First-principles data

At the PBE level, CaPbTi2O6 (P4mm) shows a hole eff. mass (directional harmonic avg.) of 0.538 m0. At the r²SCAN level, rhombohedral Al4C3 (R-3m) shows an electron effective mass of 0.35 m0. According to r2SCAN+rVV10, Ni2CuSn (F-43m) (P = 6 GPa) has a volume per atom of 12.5 Å^3/atom. Experimentally, Ni2CuSn (Fm-3m) at ambient pressure has a volume of 13.05 Å³/atom (diffraction). According to PBEsol, Ge2SiN4 (Cc) (+2.25% shear deformation between [010] and [001]) (remark: doubtful) has a hole eff. mass (directional harmonic avg.) of 1.363 m0. According to PBE, a 2D slab of GeS (-0.5% equibiaxial in-plane strain) has a CBM depth below vacuum of 3.35 eV. According to LDA, GaP has a volume per atom of 19.7 Å^3/atom. As measured, GaP (F-43m) has a volume of 20.24 Å³/atom (diffraction). At the BKS (force field) level, SiO2 (C2/c) (remark: doubtful: it relaxed to a cell whose proportions differ from the given one's by over 8%) shows a volume per atom of 13.2 Å^3/atom. In the lab, SiO2 (C2/c) shows a volume of 17.22 Å³/atom (diffraction). At the PET-MAD-S 1.6 (machine-learned potential) level, Sr2TlAsI2 (P-6m2) shows a C44 of 14.33 GPa. According to revPBE, EuPd2Ge2 (P4/nmm) (+1.5% (110) biaxial strain) has a net spin moment of 1.42 Bohr magnetons per atom. At the r²SCAN level, ScAu2FeO4 (P-3m1) (remark: not the ground state) shows a net spin moment of 0.63 Bohr magnetons per atom. According to PET-OMat-S (machine-learned potential), WTaGeSi3 (P4mm) has a volume per atom of 14.6 Å^3/atom. According to PBEsol, Zn2STe (R3m) (under biaxial strain of +1.6% in the (0001) plane, other dimensions fixed) has a lowest q = 0 optical phonon frequency ν_opt (minus sign if imaginary) of 51.85 cm^-1.